CrAuO2 in R-3m, P = 10 GPa
functional: PBE0
calculated band gap E_g: 2.78 eV

YRe2SiC in Cmcm, applied [001]–[010] shear of +4.5%
functional: LDA
calculated band gap E_g: 0.00 eV

Si2GeSn in R3m, applied [11-20]–[0001] shear of +4.5%
functional: GGA-PBE
calculated band gap E_g: 0.00 eV

AuAg2Sn in Fm-3m
functional: GGA-PBEsol
calculated band gap E_g: 0.00 eV

TaMoSe4 in P-6m2, -1.2% (0001) biaxial strain
functional: LDA
calculated band gap E_g: 0.00 eV

TeSe in P3221
functional: GW (G0W0@PBE)
calculated band gap E_g: 0.39 eV
measured: Se0.5Te0.5 (alloy, P3121): optical gap = 0.75 eV (approximate, nominal composition, optical absorption)

In3GaTe4 in I-42m
functional: GGA-PBE
calculated band gap E_g: 0.00 eV

SiGe in P3m1
functional: GGA-PBE
calculated band gap E_g: 0.48 eV
measured: Si0.5Ge0.5 (alloy, amorphous): optical gap = 1.43 eV (film, hydrogenated a-Si,Ge:H, about 50 at.% Ge, magnetron sputtered, Tauc plot)

ScZrCo2In in Cmmm, P = 7.5 GPa
functional: GGA-PBE
calculated band gap E_g: 0.00 eV

GaAlBN3 in Cm
functional: HSE06@PBE
calculated band gap E_g: 2.83 eV

zirconium orthogermanate in Cmmm
functional: GW (G0W0@PBE)
calculated band gap E_g: 3.02 eV

zirconium titanate in Pnc2
functional: GW (G0W0@PBE)
calculated band gap E_g: 4.81 eV
measured: ZrTiO4 (alloy, Pbcn): band gap = 3.65 eV (diffuse reflectance at room temperature)